## orthorhombic In₃BN₄ (space group Cmc2₁)
GGA-PBE results
arithmetic mean of the Voigt and Reuss shear moduli: 64.83 GPa
VRH-averaged elastic modulus E: 169.2 GPa
Poisson's ratio (Voigt–Reuss–Hill average): 0.305
isotropic aggregate V_P: 5.865 km/s
transverse elastic wave velocity in the polycrystal: 3.107 km/s

## rhombohedral Mg₂PI (space group R3m)
vdW-DF-cx results
arithmetic mean of the Voigt and Reuss shear moduli: 8.49 GPa
VRH-averaged elastic modulus E: 23.04 GPa
elastic stiffness coefficient c11: 60.70 GPa
elastic stiffness coefficient c12: 32.44 GPa
elastic stiffness coefficient c13: 9.82 GPa

## tetragonal SrCaNb₂O₆ (space group P4/mmm)
MACE-MPA-0 (machine-learned potential) results
arithmetic mean of the Voigt and Reuss shear moduli: 68.23 GPa
VRH-averaged elastic modulus E: 181.9 GPa
elastic stiffness coefficient c11: 353.9 GPa
elastic stiffness coefficient c12: 97.76 GPa
elastic stiffness coefficient c13: 93.85 GPa
elastic stiffness coefficient c33: 354.7 GPa

## orthorhombic BAl₃P₂As₂ (space group Pmm2)
SevenNet-l3i5 (machine-learned potential) results
arithmetic mean of the Voigt and Reuss shear moduli: 42.42 GPa
VRH-averaged elastic modulus E: 107.3 GPa
Poisson's ratio (Voigt–Reuss–Hill average): 0.265
Vickers hardness (empirical model): 6.406 GPa
isotropic aggregate V_P: 6.372 km/s
transverse elastic wave velocity in the polycrystal: 3.606 km/s

## cubic CSiO₄ (space group F4̄3m)
GGA-PBEsol results
arithmetic mean of the Voigt and Reuss shear moduli: 70.81 GPa
VRH-averaged elastic modulus E: 188.3 GPa
elastic stiffness coefficient c11: 240.2 GPa
elastic stiffness coefficient c12: 156.5 GPa
elastic stiffness coefficient c44: 100.7 GPa
Poisson's ratio (Voigt–Reuss–Hill average): 0.330

## hexagonal SmNd (space group P6₃/mmc)
MACE-MPA-0 (machine-learned potential) results
arithmetic mean of the Voigt and Reuss shear moduli: 18.90 GPa
VRH-averaged elastic modulus E: 47.53 GPa
elastic stiffness coefficient c11: 58.69 GPa
elastic stiffness coefficient c12: 19.71 GPa
elastic stiffness coefficient c13: 17.59 GPa
elastic stiffness coefficient c33: 67.28 GPa

## SiSn (space group Pmm2)
GGA-PBEsol results
arithmetic mean of the Voigt and Reuss shear moduli: 30.06 GPa
VRH-averaged elastic modulus E: 77.28 GPa
Poisson's ratio (Voigt–Reuss–Hill average): 0.285
Vickers hardness (empirical model): 4.540 GPa
isotropic aggregate V_P: 4.684 km/s
transverse elastic wave velocity in the polycrystal: 2.568 km/s

## cubic Mo₆SnAs (space group Pm3̄)
PET-OMAD-S (machine-learned potential) results
arithmetic mean of the Voigt and Reuss shear moduli: 115.2 GPa
VRH-averaged elastic modulus E: 296.3 GPa
elastic stiffness coefficient c11: 437.1 GPa
elastic stiffness coefficient c12: 126.5 GPa
elastic stiffness coefficient c44: 94.26 GPa

## tetragonal ordered Sc₀.₈Al₀.₂N (space group I4/mmm)
GGA-PBE results
arithmetic mean of the Voigt and Reuss shear moduli: 155.3 GPa
VRH-averaged elastic modulus E: 370.3 GPa
elastic stiffness coefficient c11: 414.6 GPa
elastic stiffness coefficient c12: 64.84 GPa
elastic stiffness coefficient c13: 117.0 GPa
elastic stiffness coefficient c33: 380.1 GPa

## trigonal In₆PAs₅ (space group P3m1)
GGA-PBEsol results
arithmetic mean of the Voigt and Reuss shear moduli: 26.54 GPa
VRH-averaged elastic modulus E: 68.97 GPa
elastic stiffness coefficient c11: 98.29 GPa
elastic stiffness coefficient c12: 39.88 GPa
elastic stiffness coefficient c13: 33.54 GPa
elastic stiffness coefficient c33: 105.0 GPa

## CSi3 (space group P3m1)
PET-OMat-S (machine-learned potential) results
arithmetic mean of the Voigt and Reuss shear moduli: 66.02 GPa
VRH-averaged elastic modulus E: 165.5 GPa
elastic stiffness coefficient c11: 165.6 GPa
elastic stiffness coefficient c12: 45.58 GPa
elastic stiffness coefficient c13: 86.39 GPa
elastic stiffness coefficient c33: 306.6 GPa

## trigonal HgCd₂Te₃ (space group P3m1)
PBE+D3 results
arithmetic mean of the Voigt and Reuss shear moduli: 10.60 GPa
VRH-averaged elastic modulus E: 29.04 GPa
elastic stiffness coefficient c11: 55.72 GPa
elastic stiffness coefficient c12: 30.51 GPa
elastic stiffness coefficient c13: 26.39 GPa
elastic stiffness coefficient c33: 56.45 GPa

## hexagonal CaHgOS (space group P6₃mc)
SevenNet-0 (machine-learned potential) results
arithmetic mean of the Voigt and Reuss shear moduli: 28.06 GPa
VRH-averaged elastic modulus E: 74.04 GPa
elastic stiffness coefficient c11: 103.1 GPa
elastic stiffness coefficient c12: 50.83 GPa
elastic stiffness coefficient c13: 46.68 GPa
elastic stiffness coefficient c33: 120.7 GPa

## orthorhombic LuSc₂N₃ (space group Immm)
MACE-MPA-0 (machine-learned potential) results
arithmetic mean of the Voigt and Reuss shear moduli: 158.7 GPa
VRH-averaged elastic modulus E: 373.6 GPa
Poisson's ratio (Voigt–Reuss–Hill average): 0.177
isotropic aggregate V_P: 7.615 km/s
transverse elastic wave velocity in the polycrystal: 4.770 km/s
Debye temperature derived from elastic moduli: 679.8 K

## tetragonal AgGd₂Ge₂ (space group P4/mbm)
PET-OMat-S (machine-learned potential) results
arithmetic mean of the Voigt and Reuss shear moduli: 37.92 GPa
VRH-averaged elastic modulus E: 96.17 GPa
elastic stiffness coefficient c11: 88.60 GPa
elastic stiffness coefficient c12: 56.47 GPa
elastic stiffness coefficient c13: 52.31 GPa
elastic stiffness coefficient c33: 129.5 GPa

## trigonal AuGaS₂ (space group P3m1)
MACE-MPA-0 (machine-learned potential) results
arithmetic mean of the Voigt and Reuss shear moduli: 10.94 GPa
VRH-averaged elastic modulus E: 30.91 GPa
elastic stiffness coefficient c11: 64.99 GPa
elastic stiffness coefficient c12: 45.53 GPa
elastic stiffness coefficient c13: 60.48 GPa
elastic stiffness coefficient c33: 104.2 GPa

## trigonal tellurium (space group P3₁21)
PBE+D3(BJ) results
arithmetic mean of the Voigt and Reuss shear moduli: 23.78 GPa
VRH-averaged elastic modulus E: 58.55 GPa
elastic stiffness coefficient c11: 54.56 GPa
elastic stiffness coefficient c12: 12.14 GPa
elastic stiffness coefficient c13: 33.28 GPa
elastic stiffness coefficient c33: 86.73 GPa
experiment: shear modulus 16.67 GPa (A8, approximate), Young's modulus 41 GPa, C11 34.4 GPa (single crystal), C12 8.45 GPa (single crystal), C13 24.9 GPa (trigonal, single crystal, constant electric field), C33 70.8 GPa (single crystal)

## rhombohedral Tl₄C₃ (space group R3̄m)
PET-MAD-S 1.6 (machine-learned potential) results
arithmetic mean of the Voigt and Reuss shear moduli: 35.41 GPa
VRH-averaged elastic modulus E: 90.67 GPa
elastic stiffness coefficient c11: 142.2 GPa
elastic stiffness coefficient c12: 62.97 GPa
elastic stiffness coefficient c13: 32.81 GPa
elastic stiffness coefficient c33: 97.94 GPa

## trigonal SnSi₃C₂Ge₂ (space group P3m1)
PET-OMAD-S (machine-learned potential) results
arithmetic mean of the Voigt and Reuss shear moduli: 56.19 GPa
VRH-averaged elastic modulus E: 143.1 GPa
elastic stiffness coefficient c11: 172.6 GPa
elastic stiffness coefficient c12: 64.64 GPa
elastic stiffness coefficient c13: 60.37 GPa
elastic stiffness coefficient c33: 239.2 GPa

## Fe3NiO4 (space group Pmmm)
PET-OMat-S (machine-learned potential) results
arithmetic mean of the Voigt and Reuss shear moduli: 54.16 GPa
VRH-averaged elastic modulus E: 144.3 GPa

## rock-salt germanium selenide
GGA-PBE results
arithmetic mean of the Voigt and Reuss shear moduli: 45.29 GPa
VRH-averaged elastic modulus E: 108.1 GPa
elastic stiffness coefficient c11: 161.5 GPa
elastic stiffness coefficient c12: 7.41 GPa
elastic stiffness coefficient c44: 31.26 GPa
Poisson's ratio (Voigt–Reuss–Hill average): 0.193

## orthorhombic TiCoPtRu (space group Pmmm)
MACE-MPA-0 (machine-learned potential) results
arithmetic mean of the Voigt and Reuss shear moduli: 105.5 GPa
VRH-averaged elastic modulus E: 273.1 GPa
Poisson's ratio (Voigt–Reuss–Hill average): 0.294
isotropic aggregate V_P: 5.474 km/s
transverse elastic wave velocity in the polycrystal: 2.956 km/s
Debye temperature derived from elastic moduli: 409.0 K

## monoclinic Al₄NPAs₂ (space group Cm)
GFN1-xTB (tight binding) results
arithmetic mean of the Voigt and Reuss shear moduli: 32.51 GPa
VRH-averaged elastic modulus E: 84.54 GPa
Poisson's ratio (Voigt–Reuss–Hill average): 0.300
Vickers hardness (empirical model): 4.909 GPa
isotropic aggregate V_P: 5.846 km/s
transverse elastic wave velocity in the polycrystal: 3.123 km/s

## BaSrZrGeO6 (space group F-43m)
rigid-ion Morse (force field) results
arithmetic mean of the Voigt and Reuss shear moduli: 95.28 GPa
VRH-averaged elastic modulus E: 244.3 GPa
elastic stiffness coefficient c11: 288.4 GPa
elastic stiffness coefficient c12: 135.8 GPa
elastic stiffness coefficient c44: 110.5 GPa
Poisson's ratio (Voigt–Reuss–Hill average): 0.282